Calculated properties

Within hybrid DFT (HSE06), a (11-20) slab of rhombohedral dicesium oxide (Cs₂O) [R-3m] (6.4 Å film) is found to have an ionization potential of 2.9 eV.
β-gallium sesquioxide(110) (9.0 Å film) was studied in DFT (PBE), where its ionization potential equals 6.8 eV.
In the lab, AlAs (F-43m) shows an ionisation energy of 6 eV. zincblende aluminium arsenide(110) [F-43m] (6.0 Å film) was studied in WC, where its ionization potential equals 5.3 eV.
A free-standing 2D crystal of monoclinic ordered Sb₂Se₁.₅Te₁.₅ [C2/m] (1 layer) was studied in rev-vdW-DF2, where its ionization potential equals 5.3 eV.
Experimentally, InSb (F-43m) has an ionisation energy of 4.8 eV (sum of gap and electron affinity). wurtzite indium monoantimonide(11-20) (9.4 Å film) was studied in MS2, where its ionization potential equals 4.9 eV.
Experiment gives TiO2 (P42/mnm) an ionisation energy of 7.57 eV (single crystal, (001) face, UPS work function plus XPS valence-band edge). titanium(IV) oxide-B(001) (6.3 Å film) was studied in DFT (PBE), where its ionization potential equals 6.9 eV.
monoclinic BaAg₂HfO₄(010) [C2/m] (8.5 Å film) was studied in DFT (PBEsol), where its ionization potential equals 4.5 eV.
Within DFT (PBEsol), rhombohedral InAlTe₃(0001) [R-3] (6.5 Å film) is found to have an ionization potential of 5.1 eV.
A (001)-oriented film of hafnium(IV) oxide (HfO₂) (about 8 Å thick) was studied in DFT (PBE), where its ionization potential equals 7.3 eV.
Within DFT (PBE), the (100) surface of SrBr2 [Pnma] (11.5 Å film) is found to have an ionization potential of 6.8 eV.
orthorhombic TlGaAlP₃(010) [Imm2] (4.0 Å film) was studied in r2SCAN+D3(BJ), where its ionization potential equals 5.5 eV.
monoclinic ordered Sn₀.₂₅Si₀.₂₅Ge₀.₅(001) [C2/m] (14.2 Å film, hydrogen-capped) was studied in DFT (PBE), where its ionization potential equals 4.5 eV.
When SnO2 (P42/mnm) is measured, the ionisation energy is 7.9 eV (valence band maximum relative to vacuum). A (100) slab of cassiterite (tin(IV) oxide) (11.9 Å film) was studied in DFT (PBEsol), where its ionization potential equals 8.1 eV.
Within DFT (PBE), orthorhombic ordered Ge₀.₇₅Si₀.₂₅(010) [Imm2] (13.1 Å film, hydrogen-capped) is found to have an ionization potential of 4.2 eV.
In the lab, ZnSe (phase not stated) shows an ionisation energy of 6.82 eV (photothreshold). wurtzite zinc monoselenide(10-10) (3.5 Å film) was studied in DFT (PBEsol), where its ionization potential equals 5.8 eV.
The (11-20) surface of Al4PAs2Sb [P3m1] (6.1 Å film) was studied in DFT (r2SCAN), where its ionization potential equals 5.4 eV.